Computed values

## InSbTe<sub>3</sub> (Immm), under 2 GPa pressure
PBE results
volume: 30.6 Å³ per atom

## Mg<sub>2</sub>WB<sub>6</sub> (P6/mmm), -1% equibiaxial strain in (0001)
PBEsol results
out-of-plane strain ε<sub>⊥</sub> for the (0001) orientation: 0.212 %

## Ti<sub>4</sub>Ge<sub>3</sub>C (P-43m)
PET-MAD-S 1.6 (machine-learned potential) results
C<sub>11</sub>: 75.21 GPa
C<sub>12</sub>: 81.37 GPa
C<sub>44</sub>: -97.52 GPa

## NbPtNi (Imm2)
RPBE results
density of electronic states g(E) within roughly 0.2 eV on either side of the Fermi level: 0.742 states/eV per atom
mean carrier speed at the Fermi energy: 4.227 10⁵ m/s

## LiZrAu<sub>2</sub> (Fm-3m), under 2 GPa pressure
PBEsol results
density of electronic states g(E) within roughly 0.2 eV on either side of the Fermi level: 0.664 states/eV per atom
mean carrier speed at the Fermi energy: 4.993 10⁵ m/s

## In<sub>3</sub>GaSbAs<sub>3</sub> (Pmm2)
TPSS results
volume: 29.3 Å³ per atom

## chalcopyrite silver gallium disulfide, +2% equibiaxial strain in (001)
HSE06@PBE results
calculated E<sub>gap</sub>: 2.12 eV
measured: unstrained AgGaS2 (I-42d): band gap 2.7 eV

## gallium monophosphide (GaP), cell parameters taken from GaAs
PET-MAD-S 1.6 (machine-learned potential) results
longitudinal acoustic velocity (polycrystalline average): 5.397 km/s
speed of sound (shear waves, polycrystal): 3.473 km/s
Debye temperature Θ<sub>D</sub> from the average sound velocity: 400.2 K
measured: unstrained GaP (F-43m): longitudinal speed of sound 6.32 km/s (298 K), transverse speed of sound 3.75 km/s; unstrained GaP (zincblende, F-43m): Debye temperature 468 K

## KNaLi2Se2 (P4mm), -2% biaxial strain in the (001) plane
PBE0@PBE results
calculated minimum vertical band gap: 3.716 eV

## hafnium zirconate (HfZrO<sub>4</sub>) (P-4m2), +3.6% [001]/[110] shear strain
PET-OMat-S (machine-learned potential) results
total energy per atom referenced to zero strain: 0.598 meV/atom
τ<sub>shear</sub>: 0.487 GPa

## iron palladium (FePd) (Pm-3m), under 1.5 GPa pressure
PBEsol results
remark: not the ground state
net magnetic moment μ: 1.69 μB per atom
measured: FePd (alloy, Fm-3m) at ambient pressure: saturation moment per atom 1.685 μB (magnetic induction)

## Bi2RuFeO6 (R3)
SevenNet-l3i5 (machine-learned potential) results
compression modulus: 105 GPa